Formula	Space group	Case	observed	Functional	Result
ordered Mg0.2Zn0.8Te	I-4, No. 82	temperature: 900, bands: hse06, carriers: holes, doping: 19	-	derived from AMSET without the carriers' screening of phonons (r2SCAN's bands fitted to HSE06's, with spin-orbit coupling), and from the phonons' Boltzmann equation (r2SCAN)	peak figure of merit with holes at 900 K for the lattice scaled from 300 K 0.332
Li2FeSiO4 (lithium iron silicate)	Pmn2_1, No. 31	-	-	derived from displacements and Berry phases for the dielectric response (r2SCAN+U)	mean frequency of the polar vibrations 337 cm⁻¹
ordered Cd0.8Zn0.2Te	R3m, No. 160	-	-	r2SCAN+rVV10	shear modulus 15 GPa; Young's modulus 40 GPa
MgBeTe2	I-42d, No. 122	-	-	HSE	lattice thermal conductivity in its best direction at 300 K by the Boltzmann equation in HSE06 16.94 W/(m K); rise in the lattice thermal conductivity in HSE06 at 300 K with one isotope of each element 14.6 %
La4Si2I3	P-3m1, No. 164	-	-	r²SCAN	product of λ and the phonons' mean square energy 76.9 meV²; logarithmic mean energy of the phonons that couple in r2SCAN 11.8 meV
ilmenite-type CuVO3	R-3	-	-	r2SCANh	computed least direct gap 1.40 eV; density 5.45 g/cm³; energy above competing phases 48 meV/atom
Rh2Sn3S3	R-3	-	-	r2SCAN's bands fitted to HSE06's (with spin-orbit coupling)	band gap of the bands used, in HSE06 with spin-orbit coupling 1.02 eV
K4ZnBi2(011) surface	C222_1, No. 20	-	-	r2SCAN+rVV10	surface energy 0.3 J/m2
SrZnGe	P-6m2, No. 187	-	-	r²SCAN	shear modulus 38 GPa; Young's modulus 91 GPa
ordered GaSb0.5As0.5(211) surface	I-42d, No. 122	-	-	r²SCAN	surface energy 0.7 J/m2
calciotantite (CaTa4O11)	-	-	volume 12.81 Å³/atom (diffraction)	r2SCANh	volume 13 Å³/atom
Sr3Cr2S6	R-3c	-	-	r²SCAN	volume 22 Å³/atom